First-principles data

Formula & Symmetry & Case & Functional & Remark & Result & observed \\
\hline
Ba2LaZrO6 & C2/m & -2.4% uniaxial strain along [010] & optB86b-vdW & - & density of states N(E) averaged over approximately E$_{F}$ ± 0.2 eV 1.044 states/eV per atom & - \\
tetragonal Pb$_{3}$SnTe$_{4}$ & P4/mmm & - & PBEsol & without LO-TO splitting & top zone-centre optical mode 106 cm^-1 & Sn0.25Pb0.75Te (alloy, Fm-3m): highest zone-centre phonon = 35.7 cm⁻¹ (film, 300 K, infrared reflectivity) \\
hexagonal Li$_{6}$InSn & P$\bar{6}$m2 & - & AM05 & - & ΔE$_{f}$ -0.26 eV per atom & - \\
trigonal Bi$_{4}$P$_{2}$S$_{3}$ & P$\bar{3}$m1 & - & rVV10 & - & average volume per atom 26.5 Å³ per atom & - \\
trigonal TiSeTe & P$\bar{3}$m1 & - & BEEF-vdW & - & density of states N(E) averaged over approximately E$_{F}$ ± 0.2 eV 0.485 states/eV per atom & - \\
Ta2ZrSi2C5 & P3m1 & - & r2SCAN & - & theoretical density 7.256 g/cm3; mean NN distance 2.000 Å; cell length a 3.290 Å; cell length c 13.90 Å; average Zr-site bond length (4 nearest neighbors) 2.140 Å & - \\
tetragonal ordered Mg$_{0.2}$Cd$_{0.8}$Se$_{0.2}$S$_{0.8}$ & I$\bar{4}$ & - & HSE06 & - & theoretical density 4.430 g/cm3; mean NN distance 2.514 Å; cell length a 9.310 Å; cell length c 5.891 Å; average bond length from S to its 4 closest atoms 2.529 Å; average bond length from Se to its 4 closest atoms 2.645 Å & - \\
rhombohedral Pb$_{3}$CdSe$_{2}$Te$_{2}$ & R3m & - & GFN1-xTB (tight binding) & without LO-TO splitting & top zone-centre optical mode 177 cm^-1 & - \\
CsRbK2MgAs2 & R3m & - & TPSS & doubtful: it includes the strain energy of another functional's geometry & ΔE$_{f}$ -0.43 eV per atom & - \\
CsRbMg2Cl6 & Fm-3m & - & LDA & - & static dielectric constant 8.5 & - \\
tetragonal ordered Ir$_{2}$Ge$_{0.5}$Si$_{0.5}$ & P4mm & - & LDA & - & calculated band gap 0.00 eV & - \\
tetragonal EuFeCoP$_{2}$ & I$\bar{4}$m2 & - & PBEsol & - & average volume per atom 14.6 Å³ per atom & - \\